{"compound": "ZrWSb2Cl2", "space_group": "P-6m2", "system": "Se substitutional on Cl (Se_Cl), 12.5% Se doping", "method": "rev-vdW-DF2", "remark": "doubtful: the cells may differ in a second way, such as a distortion that only some of them made, so their differences needn't come from the stated change", "lattice constant a [Å]": 3.350, "lattice parameter c [Å]": 14.46, "average distance from the dopant site to its 3 nearest neighbors [Å]": 2.638, "per-atom volume change ΔV/V0 [%]": 2.387}
{"compound": "BaSr2Ti3O9", "space_group": "P-3m1", "system": "neutral Ti vacancy (site 1 of 2), 30-atom cell, from the pure elements", "method": "MS2", "remark": "doubtful: it includes the strain energy of another functional's geometry", "defect formation enthalpy ΔHf [eV]": 14.7}
{"compound": "(100) PtZrSi2 surface", "space_group": "Pmn21", "system": "t_film = 8.1 Å", "method": "DFT (PBE)", "DOS near EF (about ±0.2 eV) [states/eV per atom]": 0.384}
{"compound": "manganese ditelluride (MnTe2)", "space_group": "Pa-3", "method": "DFT (PBE)", "remark": "doubtful", "lattice constant a [Å]": 6.650, "mean nearest-neighbour distance [Å]": 2.738, "min. internuclear distance [Å]": 2.738, "experiment": "a = 6.95 Å (C2 (pyrite type), diffraction)"}
{"compound": "KCsSe", "space_group": "F-43m", "method": "DFT (PBEsol)", "ε(0)": 7}
{"compound": "WNbSe4", "space_group": "Cm", "system": "freestanding sheet, 1-layer-thick film", "method": "PBE+D3(BJ)", "formation energy [eV per atom]": -0.6}
{"compound": "orthorhombic SiP", "space_group": "Cmc21", "method": "r2SCAN+D3(BJ)", "lattice constant a [Å]": 3.511, "b [Å]": 20.44, "lattice parameter c [Å]": 13.68, "ρ_calc [g cm⁻³]": 2.397, "mean nearest-neighbour distance [Å]": 2.256, "average interlayer spacing [Å]": 6.840, "experiment": "a = 3.526, b = 20.563, c = 13.666 Å (293 K, diffraction, on the paper's own axes), density 2.4 g/cm³ (powder)"}
{"compound": "SnPbRb2Cl6", "space_group": "P4/m", "method": "PET-OMat-S (machine-learned potential)", "elastic constant C44 [GPa]": 6.59, "maximum zone-centre vibrational frequency of the computational cell [cm⁻¹]": 221.8}
{"compound": "MgPbO2", "space_group": "P4mm", "system": "sheet, 4 layers", "method": "r2SCAN+rVV10", "calculated E_gap [eV]": 2.2}
{"compound": "ordered Si0.125Ge0.875", "space_group": "P-43m", "method": "r2SCAN meta-GGA", "maximum zone-centre vibrational frequency of the computational cell [cm⁻¹]": 386.8, "enthalpy of mixing ΔH_mix with respect to pure Fd-3m germanium and Fd-3m silicon [meV/atom]": 4.853}
{"compound": "Hf2CSi", "space_group": "Pmn21", "method": "DFT (PBEsol)", "V/N [A^3/atom]": 15}
{"compound": "ZrSnS2Se2", "space_group": "P2/m", "system": "sheet, 2 layers", "method": "DFT-LDA", "remark": "doubtful", "DOS near EF (about ±0.2 eV) [states/eV per atom]": 0.178}